Within HSE06 hybrid DFT, trigonal O6SrTeV [P-31c] is found to have a calculated smallest direct gap of 3.06 eV.

monoclinic MgV3O6 (magnesium vanadium oxide) [C2/m] was studied in HSE06 hybrid DFT, where its calculated smallest direct gap equals 1.75 eV.

rhombohedral Sb2Se2Te [R-3m] was studied in HSE06 hybrid DFT, where its calculated smallest direct gap equals 0.82 eV and its calculated band gap in the presence of spin-orbit coupling equals 0.57 eV.

monoclinic Ag2CdGeS3Se [Cm] was studied in HSE06 hybrid DFT, where its calculated smallest direct gap equals 1.42 eV, its calculated band gap in the presence of spin-orbit coupling equals 1.40 eV, its calculated density equals 4.97 g/cm^3 and its energy relative to the most stable decomposition products equals 14 meV atom⁻¹.

Within HSE06 hybrid DFT, orthorhombic Tm2TiO5 (thulium titanium oxide) [Pnma] (remark: 4f levels left out) is found to have a calculated smallest direct gap of 5.30 eV.

tetragonal BaCdCl4 (barium cadmium chloride) [P4/nbm] was studied in HSE06 hybrid DFT, where its calculated smallest direct gap equals 5.45 eV.

BaSrCeBiO6 [P-1] was studied in HSE06 hybrid DFT, where its calculated smallest direct gap equals 1.71 eV.

monoclinic MgNa2O4Si [Pc] was studied in HSE06 hybrid DFT, where its calculated smallest direct gap equals 5.77 eV.

monoclinic NaNbO6SnSr [P21] was studied in HSE06 hybrid DFT, where its calculated smallest direct gap equals 5.09 eV and its calculated band gap in the presence of spin-orbit coupling equals 5.04 eV.

Within HSEsol, monoclinic Na2UTiO6 (sodium uranium titanium oxide) [P21/c] is found to have a calculated smallest direct gap of 3.99 eV, a calculated density of 5.99 g/cm^3 and an energy relative to the most stable decomposition products of 45 meV atom⁻¹.

SnV4O12 [C2] was studied in HSE06 hybrid DFT, where its calculated smallest direct gap equals 4.48 eV, its calculated density equals 3.37 g/cm^3 and its energy relative to the most stable decomposition products equals 40 meV atom⁻¹.

LuScO2I2 [C2/m] was studied in HSE06 hybrid DFT, where its calculated smallest direct gap equals 3.78 eV.

orthorhombic Ga2GeMgN4 [Pmn21] was studied in HSE06 hybrid DFT, where its calculated smallest direct gap equals 3.65 eV and its calculated band gap in the presence of spin-orbit coupling equals 3.65 eV.

Within HSE06 hybrid DFT, orthorhombic MnGa2F6 (manganese gallium fluoride) [Pnma] is found to have a calculated smallest direct gap of 5.18 eV and a calculated band gap in the presence of spin-orbit coupling of 5.18 eV.

Experimentally, Pb3(PO4)2 (C2/c) has a density of 7.45 g/cm³. Within HSE06 hybrid DFT, Pb3(PO4)2 [C2/c] is found to have a calculated smallest direct gap of 4.61 eV, a calculated band gap in the presence of spin-orbit coupling of 4.34 eV, a calculated density of 6.58 g/cm^3 and an energy relative to the most stable decomposition products of -23 meV atom⁻¹.

Experimentally, Ag5S4Sb (Cmc21) has a band gap of 1.62 eV (stephanite, powder, diffuse reflectance spectroscopy) and a band gap of 1.6 eV (stephanite). Within HSE06 hybrid DFT, stephanite (Ag5S4Sb) is found to have a calculated smallest direct gap of 1.56 eV and a calculated band gap in the presence of spin-orbit coupling of 1.53 eV.

tetragonal CaPdF4 (calcium palladium fluoride) [I4/mcm] was studied in HSE06 hybrid DFT, where its calculated smallest direct gap equals 3.43 eV.

Bi14O20(SO4) [Cm] was studied in HSE06 hybrid DFT, where its calculated smallest direct gap equals 4.08 eV, its calculated band gap in the presence of spin-orbit coupling equals 3.66 eV, its calculated density equals 8.31 g/cm^3 and its energy relative to the most stable decomposition products equals -18 meV atom⁻¹.

Ba2BiInSe5 [Cmc21] was studied in HSE06 hybrid DFT, where its calculated smallest direct gap equals 2.09 eV.

Experiment gives MnPSe3 (R-3) an optical gap of 2.27 eV (at an unstated temperature, by optical absorption) and an optical gap of 2.5 eV. Within HSE06 hybrid DFT, MnPSe3 [C2/m] is found to have a calculated smallest direct gap of 2.34 eV and a calculated band gap in the presence of spin-orbit coupling of 2.24 eV.

Within HSE06 hybrid DFT, Mg4Sb2O9 [P-3c1] is found to have a calculated smallest direct gap of 4.85 eV.

Measurements on BaZrO3 (cubic perovskite, Pm-3m) find a smallest direct gap of 4.89 eV (UV-visible transmittance). tetragonal barium zirconium oxide [I4/mcm] was studied in HSE06 hybrid DFT, where its calculated smallest direct gap equals 4.70 eV.

orthorhombic BaIn4Se7 (barium indium selenide) [Pmn21] was studied in HSE06 hybrid DFT, where its calculated smallest direct gap equals 2.08 eV and its calculated band gap in the presence of spin-orbit coupling equals 2.02 eV.

Within r2SCAN meta-GGA, tetragonal Ag2MgSnSe4 (silver magnesium tin selenide) [I-42m] is found to have a calculated smallest direct gap of 0.47 eV.